Computed values

| formula | method | longitudinal speed of sound [km/s] | transverse speed of sound [km/s] | Debye temperature [K] | experiment |
|---|---|---|---|---|---|
| Laves phase RbBi<sub>2</sub> | r2SCAN+rVV10 | 2.51 | 1.19 | 120 | Debye temperature 127 K (single crystal, calorimetric, low-temperature specific heat) |